Simulation summary

MACE-MPA-0 (machine-learned potential) predicts that AgCu2La2 [P4/mbm] has a K0 of 54 GPa.
MACE-MPA-0 (machine-learned potential) predicts that NbSi4Ti [Amm2] has a K0 of 159 GPa.
MACE-MPA-0 (machine-learned potential) predicts that AlGaLa2O6 [P4/mmm] has a K0 of 196 GPa.
MEAM (force field) predicts that MnCoNi6 [Pmm2] has a K0 of 187 GPa.
GGA-PBE gives AgO2Sc [P3m1] (remark: doubtful: the cell is unstable against strain in DFT) a K0 of 84 GPa.
SevenNet-l3i5+D3(BJ) (machine-learned potential) predicts that zinc metasilicate (ZnSiO3) [Cm] has a K0 of 121 GPa. Experiment gives ZnSiO3 (ilmenite) a bulk modulus of 216 GPa (K' assumed 4, static compression XRD).
r²SCAN gives CaHf2O6Pb [P4/mmm] a K0 of 177 GPa.
GGA-PBEsol gives calcite-type InBO3 [R-3c] a K0 of 166 GPa. Experimentally, it has a bulk modulus of 158 GPa (synchrotron powder XRD in a diamond anvil cell at room temperature).
PET-MAD-S 1.6 (machine-learned potential) predicts that ilmenite magnesium metatitanate (fixed MgGeO3 cell) has a K0 of 217 GPa. Measurements on MgTiO3 (R-3) find a bulk modulus of 161 GPa (single crystal, high-pressure single-crystal X-ray diffraction).
MACE-MPA-0 (machine-learned potential) predicts that ordered Ta0.5Nb0.5C [Ama2] has a K0 of 315 GPa.
PET-OMat-S (machine-learned potential) predicts that Fe2Co2Ni3 [I4mm] has a K0 of 157 GPa.
GGA-PBE gives rubidium hexafluorostannate (Rb2SnF6) [P-3m1] a K0 of 22 GPa.